DFT results

We ran HSE on Br₅InSn₂ in No. 140 and found that its computed smallest valence-to-conduction band separation at the same k-point is 2.89 eV, its computed Eg^SOC is 2.75 eV and its computed smallest direct gap including spin–orbit coupling (SOC) is 2.85 eV. We ran HSE on KMgVCl6 in C2/c and found that its computed smallest valence-to-conduction band separation at the same k-point is 3.01 eV. When At₆Fr₂GdK in No. 225 is calculated with HSE, the computed smallest valence-to-conduction band separation at the same k-point is 3.54 eV and the computed Eg^SOC is 2.85 eV. When GdO₄Ru in No. 2 is calculated with HSE, the computed smallest valence-to-conduction band separation at the same k-point is 1.90 eV. We ran HSE on ZnSnP2O7 in P-1 and found that its computed smallest valence-to-conduction band separation at the same k-point is 4.56 eV, its computed Eg^SOC is 4.45 eV and its computed smallest direct gap including spin–orbit coupling (SOC) is 4.55 eV. We ran r2SCAN+rVV10 on CsRbCu2ZrSe4 in P2 and found that its computed smallest valence-to-conduction band separation at the same k-point is 2.21 eV. We ran r²SCAN on Sr2AgIrO6 in P-1 and found that its computed smallest valence-to-conduction band separation at the same k-point is 0.50 eV and its computed Eg^SOC is 0.33 eV. We ran HSE on CrO₁₂Pu₃Rb₂ in No. 12 and found that its computed smallest valence-to-conduction band separation at the same k-point is 1.93 eV. When Sr2V3O8 in C2/m is calculated with HSE, the computed smallest valence-to-conduction band separation at the same k-point is 2.77 eV. When LiPaRbS₃ in No. 63 is calculated with HSE, the computed smallest valence-to-conduction band separation at the same k-point is 2.36 eV. We ran HSE on Ba₃BiI₃ in No. 221 and found that its computed smallest valence-to-conduction band separation at the same k-point is 1.30 eV, its computed Eg^SOC is 0.80 eV and its computed smallest direct gap including spin–orbit coupling (SOC) is 0.80 eV. When Cu₂KNaSe₂ in No. 164 is calculated with HSE, the computed smallest valence-to-conduction band separation at the same k-point is 1.26 eV and the computed Eg^SOC is 1.25 eV. When DyEr₂Na₃S₆ in No. 12 is calculated with HSE (remark: 4f levels left out), the computed smallest valence-to-conduction band separation at the same k-point is 3.64 eV. When RbAcSe2 in R-3m is calculated with HSE, the computed smallest valence-to-conduction band separation at the same k-point is 3.52 eV, the computed Eg^SOC is 3.11 eV and the computed smallest direct gap including spin–orbit coupling (SOC) is 3.31 eV. When CsScF4 in Pmmn is calculated with r²SCAN, the computed smallest valence-to-conduction band separation at the same k-point is 6.79 eV. We ran HSE on TlMnFeCl6 in P312 and found that its computed smallest valence-to-conduction band separation at the same k-point is 2.05 eV and its computed Eg^SOC is 1.95 eV. When Mg₂NiO₃ in No. 164 is calculated with HSE, the computed smallest valence-to-conduction band separation at the same k-point is 5.34 eV. When Cr₃O₈Zn₂ in No. 2 is calculated with HSE, the computed smallest valence-to-conduction band separation at the same k-point is 2.06 eV. We ran HSE on C₁₆H₁₃NO in No. 2 and found that its computed smallest valence-to-conduction band separation at the same k-point is 2.64 eV and its computed Eg^SOC is 2.48 eV. We ran HSE on BiCs₃La₂Se₆ in No. 12 and found that its computed smallest valence-to-conduction band separation at the same k-point is 3.33 eV, its computed Eg^SOC is 2.66 eV and its computed smallest direct gap including spin–orbit coupling (SOC) is 2.69 eV. When O₃W in No. 185 is calculated with GW (G0W0 from r2SCAN), the computed smallest valence-to-conduction band separation at the same k-point is 3.61 eV, the Z factor at the valence band edge is 0.73, the Z(CBM) is 0.79, the computed Eg^SOC is 3.45 eV and the computed smallest direct gap including spin–orbit coupling (SOC) is 3.47 eV. In experiments on O3W (P21/c), the smallest direct gap is 3.5 eV (direct optical gap, photoelectrochemical) and the band gap is 2.7 eV (n-type). When C₄H₆K₂MoO₁₁ in No. 4 is calculated with r2SCAN+U+rVV10, the computed smallest valence-to-conduction band separation at the same k-point is 3.29 eV. When Ag₃PSe₄ in No. 31 is calculated with HSE, the computed smallest valence-to-conduction band separation at the same k-point is 1.54 eV and the computed Eg^SOC is 1.40 eV. We ran HSE on Li₂Mn₃O₈Te in No. 15 and found that its computed smallest valence-to-conduction band separation at the same k-point is 2.03 eV and its computed Eg^SOC is 2.01 eV. We ran HSE on As₄Ba₂Sr₃ in No. 14 and found that its computed smallest valence-to-conduction band separation at the same k-point is 1.43 eV and its computed Eg^SOC is 1.27 eV. We ran HSE on FSbSe in No. 156 and found that its computed smallest valence-to-conduction band separation at the same k-point is 1.21 eV, its computed Eg^SOC is 1.08 eV and its computed smallest direct gap including spin–orbit coupling (SOC) is 1.11 eV. When KCuTeBr6 in C2 is calculated with HSE, the computed smallest valence-to-conduction band separation at the same k-point is 2.27 eV, the computed Eg^SOC is 1.99 eV and the computed smallest direct gap including spin–orbit coupling (SOC) is 2.01 eV. When FeSbO2Br in P21 is calculated with HSE, the computed smallest valence-to-conduction band separation at the same k-point is 3.32 eV and the computed Eg^SOC is 3.14 eV. When AgNbO(SeO3)2 in Cmcm is calculated with HSE, the computed smallest valence-to-conduction band separation at the same k-point is 2.88 eV and the computed Eg^SOC is 2.84 eV. Measurements on it find a band gap of 3.12 eV (powder, 295 K, diffuse reflectance). We ran HSE on arsenopyrite-type RuSbTe in P21/c and found that its computed smallest valence-to-conduction band separation at the same k-point is 1.26 eV, its computed Eg^SOC is 1.06 eV and its computed smallest direct gap including spin–orbit coupling (SOC) is 1.26 eV. In experiments on RuSbTe (P21/c), the band gap is 0.5 eV. We ran HSE on BaO₅Sr₂Zr in No. 71 and found that its computed smallest valence-to-conduction band separation at the same k-point is 4.60 eV and its computed Eg^SOC is 4.58 eV. When Ba₃CaO₆Sr₂ in No. 12 is calculated with HSE, the computed smallest valence-to-conduction band separation at the same k-point is 3.95 eV and the computed Eg^SOC is 3.92 eV.